Simulation summary

r2SCAN+rVV10 predicts that cubic TiS2 (space group Fd-3m) has a V/N of 19.3 A^3/atom. As measured, TiS2 (C2/m) has a volume of 39.12 Å³/atom (diffraction).

DFT-r2SCAN gives Na2ZnSiO4 (space group Pc) a formation energy from the elements of -2.35 eV/atom.

r2SCAN+D4 predicts that C₆H₃O₂NCl₂ (space group P2₁/m) has a total magnetic moment per atom of 0.00 μB/atom.

derived from G0W0 with the Bethe-Salpeter equation (from r2SCAN) predicts that dicesium disulfide (Cs₂S₂) (space group Immm) has a calculated absolute deviation of the optical gap from 3.9 eV of 1.18 eV.

DFT-r2SCAN predicts that K2Au2Sn (space group Fdd2) has a calculated band gap of 0.33 eV.

DD-r2SCANH predicts that ordered K₀.₅Na₀.₅AlS₂ (space group I-4) has a DD-r²SCANH E_g(min. direct) − E_g(fundamental) of 0.01 eV.

r2SCAN+U predicts that rubidium ferrite (RbFeO₂) (space group Fd-3m) has a V/N of 19.1 A^3/atom. In experiments on RbFeO2 (Pbca), the volume is 16.86 Å³/atom (298 K, diffraction).

DFT-r2SCAN gives Li3V2O5 (space group P-1) a total magnetic moment per atom of 0.00 μB/atom.

DFT-HSE06 gives rubidium hexafluorotantalate(V) (RbTaF₆) (space group Fm-3m) a total magnetic moment per atom of 0.00 μB/atom.

DFT-HSE06 gives NaAcS₂ (space group I4₁/amd) a calculated band gap of 3.67 eV.

revPBE+D3 predicts that C₅H₄OS₂ (space group P2₁) has a V/N of 12.2 A^3/atom.

r2SCAN+rVV10 predicts that Rb₂HgBr₄ (space group P2₁) has a V/N of 36.7 A^3/atom.

r2SCAN+rVV10 gives dipotassium tetrabromopalladate (K₂PdBr₄) (space group C2/m) a total magnetic moment per atom of 0.00 μB/atom.

HSEsol predicts that CuPt-ordered In₀.₅Al₀.₅P has a calculated E_g^dir of 2.47 eV, a ρ of 3.75 g/cc and a ΔE vs. competing phases of 26 meV/atom. Measurements on In0.5Al0.5P (alloy, F-43m) find a smallest direct gap of 2.61 eV (film, 6e+17 carriers per cm³, p-type cladding layer in laser structure, photoreflectance).

DFT-r2SCAN predicts that SrCuCrF7 (space group C2/c) has a maximum altermagnetic splitting ΔE_max of 0.29 eV, an average altermagnetic (AM) splitting of opposite-spin bands of 0.053 eV and an altermagnetic (AM) stabilisation energy ΔE = min(E_non-AM) − min(E_AM) of 0.3 meV per magnetic atom.

r2SCAN+U+rVV10 gives Fe(OH)Cl (space group Cmc21) (remark: the magnetic order is undecided) a maximum local magnetic moment of 3.47 Bohr magnetons, a μ_0M of 0.90 T and an energy of the lowest non-ferromagnetic order relative to the ferromagnetic state of 0.0 meV per magnetic atom.

DFT-r2SCAN predicts that matlockite-type calcium fluoride bromide has a formation energy from the elements of -3.30 eV/atom.

r2SCAN+U gives ZnCo₂O₃ (space group Cmc2₁) a ρ of 5.37 g/cc and a ΔE vs. competing phases of 3 meV/atom.

r2SCAN+U gives Co₂F₇ (space group P-1) a V/N of 12.3 A^3/atom.

DFT-PBE gives RhO(OH) (space group Pmn21) a ρ of 6.69 g/cc, a ΔE vs. competing phases of -9 meV/atom and a cohesive energy per atom of 4.41 eV/atom.

DFT-r2SCAN gives Li₃YO₃ (space group Pm-3m) a V/N of 12.4 A^3/atom.

DFT-r2SCAN predicts that BaCu₂O₂ (space group C222) has a formation energy from the elements of -1.46 eV/atom.

DFT-PBE gives beryllium diboride (BeB₂) (space group F-43m) a total magnetic moment per atom of 0.00 μB/atom.

HSEsol predicts that Na3AuS2 (space group R-3c) has a total magnetic moment per atom of 0.00 μB/atom.